DFT results

Al$_{4}$Sr (I4/mmm) by DFT-PBEsol → unit cell dimension a 4.413 Å, lattice constant c 11.20 Å, ρ 2.979 g/cc, mean nearest-neighbor separation 2.780 Å, separation of the closest pair of atoms 2.592 Å [experimental value: a = 4.46 Å (BaAl4 type (D1_3), X-ray diffraction), density 2.948 g/cm³ (X-ray density)]
ordered Mg$_{0.25}$Zn$_{0.75}$O (Cm), (010)-oriented surface, 4.9 Å film by HSE06@PBE → electron affinity 3.75 eV
ZnBeSTe (Cm), (010)-oriented surface, 7.7 Å film by DFT-PBEsol → surface energy per unit area 0.35 J/m²
ordered In$_{0.6}$Ga$_{0.4}$P$_{0.6}$As$_{0.4}$ (Imm2), neutral Ga vacancy ($\mathrm{V_{Ga}}$) (next to 4 P), 30-atom cell, from the pure elements by DFT (LDA) → defect formation enthalpy ΔH$_{f}$ 4.19 eV
wurtzite ZnO (P6$_{3}$mc), neutral Zn vacancy ($\mathrm{V_{Zn}}$), 36-atom cell, O-rich by MACE-MPA-0 (machine-learned potential) → defect formation enthalpy ΔH$_{f}$ 1.11 eV
Ti$_{5}$CN$_{4}$ (C2/m), neutral antisite C on the N sublattice ($\mathrm{C_{N}}$) (site 2 of 2), 30-atom cell, from the pure elements by DFT (r2SCAN) → defect formation enthalpy ΔH$_{f}$ 1.67 eV
tetragonal YOF, (100)-oriented surface, 3.8 Å film by DFT (r2SCAN) → surface energy per unit area 0.99 J/m²
wurtzite BeO, (10$\bar{1}$0)-oriented surface, 4.7 Å film by DFT-PBEsol → electron affinity 1.44 eV [experimental value: BeO (P63mc): electron affinity 1.5 eV]
sulvanite Cu3NbSe4 (P-43m) by DFT-PBE → calculated widest gap in the density of states around E$_{F}$ 1.368 eV, calculated energy gap between occupied and unoccupied states 1.368 eV [experimental value: band gap 2.14 eV (powder, optical absorption)]
HfSnO4 (I41md), (110) surface, 7.2 Å film by HSE06@PBE → electron affinity 4.96 eV
ordered W$_{0.5}$Mo$_{0.5}$Se$_{1.5}$Te$_{0.5}$ (Pmn2$_{1}$), isolated sheet, 1 layer by PET-OMat-S+D3(BJ) (machine-learned potential) → formation energy from the elements -0.39 eV per atom
Pt$_{8}$Ti (I4/mmm), neutral antisite Ti on the Pt sublattice ($\mathrm{Ti_{Pt}}$) (next to 11 Pt and 1 Ti), 27-atom cell by DFT (r2SCAN) → DOS near E$_{F}$ (about ±0.4 eV) 0.715 states/eV per atom
WNbVTaO$_{8}$ (Imm2), (010)-oriented surface, 10.2 Å film by DFT (r2SCAN) (remark: doubtful: the cell isn't fully relaxed) → calculated band gap 0.00 eV
LuF$_{3}$ (P$\bar{3}$m1), (11$\bar{2}$0)-oriented surface, 7.7 Å film by PET-OMat-S (machine-learned potential) → surface energy per unit area 0.43 J/m²
alpha-Ga$_{4}$GeO$_{8}$ (C2/m), Sn atom occupying a Ga lattice site ($\mathrm{Sn_{Ga}}$) (6-fold site), 1 in 8 by DFT (LDA) (remark: doubtful: it includes the strain energy of another functional's geometry) → substitutional energy 2.44 eV
BAlN2 (Pmn21), (100) surface, 12.7 Å film by DFT-PBEsol → calculated E$_{g}$ (direct) 2.810 eV